First-principles data

LDA+U gives Co2PdSiO4 (space group Fmm2) (+3% biaxial strain in the (001) plane, other dimensions held) a net spin moment of 0.75 μB per atom.
HSE06+D3 predicts that Bi2Sb4SeTe8 (space group P3m1) (+6.75% shear strain between [1-100] and [11-20]) has a calculated smallest direct gap of 0.348 eV, an energy relative to the unstrained structure of 11.76 meV atom⁻¹ and a shearing stress (τ) of 1.743 GPa.
HSE06 gives IrLa6O12 (space group R-3) (+3% biaxial strain in the (0001) plane) a calculated bandgap of 2.21 eV.
PET-OMat-S (machine-learned potential) gives FeCoPCl (space group Pmm2) (remark: doubtful: it includes the strain energy of another functional's geometry) an E_f of -0.17 eV atom⁻¹.
HSE06 predicts that Zr3Sr2O8 (space group C2/m) has an E_f of -3.42 eV atom⁻¹.
DD-PBE0 gives BaHSI (space group P63mc) a calculated bandgap of 5.88 eV.
LMBJ predicts that AuSr2AsO6 (space group C2/m) (+1.5% biaxial strain in the (010) plane, other dimensions held) has a hole effective mass (harmonic mean over directions) of 3.479 m_0.
MACE-MPA-0 (machine-learned potential) gives NbCdO3 (space group R-3) a volume of 15.8 A^3/atom.
PBEsol gives Cu4AlInS6 (space group Cm) a volume of 18.5 A^3/atom.
SG4 predicts that trititanium aluminide (Ti3Al) (space group Pm-3n) has a volume of 16.3 A^3/atom. Experiment gives Ti3Al (P63/mmc) a volume of 16.72 Å³/atom (300 K, diffraction).
HSEsol predicts that Ni2PtRu3 (space group Pmma) (on the lattice of Fe3PtNi2) has a mean density of states in a window of roughly ±0.4 eV centred on E_F of 0.823 states/eV per atom.
r²SCAN+rVV10 gives NiTiCl6 (space group P-31m) a net spin moment of 0.25 μB per atom.
LDA gives tantalum disulphide (TaS2) (space group R-3m) an optical reflectivity at a wavelength of 589 nm of 31.25 %, a RI at 589 nm of 1.574, an Im(ñ) at 589 nm of 1.591, a RI at 193 nm of 2.489 and an Im(ñ) at 193 nm of 2.205.
revTPSS predicts that MoZr2Hg (space group P4/mmm) has a mean density of states in a window of roughly ±0.2 eV centred on E_F of 0.795 states/eV per atom and a mean Fermi velocity ⟨v_F⟩ of 3.800 10⁵ m/s.
PET-OMat-S (machine-learned potential) gives Lu2Co3NiSi4 (space group Ibam) (Ibam order with 25% unlike pairs) an E_f of -0.82 eV atom⁻¹.
PBEsol predicts that Al2Ag3Sr (space group P6/mmm) has a lowest zone-centre optic mode frequency (negative when imaginary) of 52.74 cm-1.